β-B2O3 (Cmc21): theory against experiment

Density
- calculated, DFT (PBEsol): 3.09 g/cm³
- calculated, HSEsol: 3.16 g/cm³
- calculated, r²SCAN0: 3.16 g/cm³
- calculated, r²SCAN+rVV10: 3.13 g/cm³
- calculated, r²SCANh: 3.13 g/cm³
- calculated, HSE06 hybrid DFT: 3.11 g/cm³
- calculated, PBE0: 3.11 g/cm³
- calculated, r2SCAN meta-GGA: 3.1 g/cm³
- calculated, DFT (PBE): 3.02 g/cm³
- calculated, r²SCAN+U: 3.1 g/cm³
- lab: 3.11 g/cm³ (B2O3-II)

Bulk modulus
- calculated, r²SCAN+U: 174 GPa
- calculated, the RPA on the bulk modulus (on r²SCAN's orbitals): 178.4 GPa
- calculated, r²SCAN+rVV10: 173 GPa
- calculated, r2SCAN meta-GGA: 174 GPa
- calculated, HSE06 hybrid DFT: 179 GPa
- calculated, AFQMC on the volume (with the RPA's size correction): 173 GPa
- lab: 169 GPa (powder, synchrotron X-ray diffraction in a diamond anvil cell)
- lab: 169.9 GPa (XRD equation of state)